{"compound": "tetragonal CuSnPF", "space_group": "P4/mmm, #123", "system": "Ag_Cu, 12.5% Ag doping", "method": "DFT (PBEsol)", "cell parameter a [Å]": 3.888, "cell parameter along the c axis [Å]": 4.512, "⟨dNN⟩ (dopant site, 2-fold coordination) [Å]": 2.351, "change in average atomic volume [%]": 0.797}
{"compound": "orthorhombic gallium orthoniobate (GaNbO4)", "space_group": "Pmc2_1, #26", "method": "DFT (PBEsol)", "cell parameter a [Å]": 3.512, "lattice parameter b [Å]": 9.708}
{"compound": "tetragonal SiGe2C", "space_group": "P-4m2, #115", "method": "DFT (PBEsol)", "cell parameter a [Å]": 3.567, "cell parameter along the c axis [Å]": 5.162}
{"compound": "hexagonal scandium gold germanide ScAuGe", "space_group": "P6_3mc, #186", "method": "DFT (PBE)", "cell parameter a [Å]": 4.365, "cell parameter along the c axis [Å]": 6.905, "mass density [g/cm3]": 9.170, "average nearest-neighbor distance ⟨dNN⟩ [Å]": 2.696, "smallest interatomic separation [Å]": 2.613, "experimental value": "a = 4.308, c = 6.846 Å (X-ray diffraction)"}